DFT results

compound	symmetry	system	theory	remark	result	observed
MoSe<sub>2</sub>	-	freestanding sheet, uniaxial ΔL/L<sub>0</sub> = +2% along the in-plane direction orthogonal to a shortest lattice vector	PBEsol	-	calculated band gap 1.5 eV	-
HfSnO<sub>4</sub>	P4/mmm	under an applied pressure of 8 GPa	rSCAN	-	calculated smallest valence-to-conduction band gap at the same k-point 1.659 eV	-
Ge<sub>3</sub>SnZr<sub>2</sub>O<sub>9</sub>	Cmmm	under an applied pressure of 12 GPa	PBEsol	-	CBM effective mass 0.36 m_0	-
Y2CuO4	I4/mmm	at 8 GPa	PBEsol	-	a-axis length 3.780 Å; c-axis length 11.30 Å; mass per unit volume 6.284 g cm⁻³; mean nearest-neighbor separation 2.067 Å; smallest first-neighbour distance of copper 1.890 Å; distance from Cu to its farthest first-shell neighbor 1.890 Å	Y2CuO4 (I4/mmm) at ambient pressure: a = 3.86, c = 11.72 Å (powder, X-ray diffraction)
Be3ZnSe4	P-43m	-	r2SCAN	-	V/N 19 A^3/atom	-
NiPb<sub>3</sub>P<sub>4</sub>	I-42m	-	r2SCAN+rVV10	-	V/N 25 A^3/atom	-
Cd2As2O5	P-3m1	-	PBE+D3(BJ)	-	V/N 13 A^3/atom	-
LiSr<sub>2</sub>InSb<sub>2</sub>	Pmn2<sub>1</sub>	-	PET-MAD-S 1.6 (machine-learned potential)	-	ΔE<sub>f</sub> -0.9 eV/atom	-
CuCd2ZnO4	Pm	-	PBE	-	average Cu-site bond length (4 nearest neighbors) 2.001 Å	-
Hf<sub>2</sub>PtCu	P4/mmm	-	LDA (VWN)	doubtful	density of electronic states g(E) within roughly 0.2 eV on either side of the Fermi level 0.767 states/eV per atom	-
TiSiO<sub>4</sub>	P-3m1	-	PBE	-	calculated smallest valence-to-conduction band gap at the same k-point 3.234 eV	-
rock salt PbTe	Fm-3m	ε = +2.4% along [001], all other strain components zero	LDA	-	strain energy per atom 7.259 meV per atom; σ (uniaxial, tension positive) 2.842 GPa	-